tungsten sulfide (WS₂) [P6₃/mmc], freestanding sheet, 3 layers; PBE; IP 5.14 eV [experiment: WS2 (R3m): ionisation energy 5.74 eV (film, 1 layer)]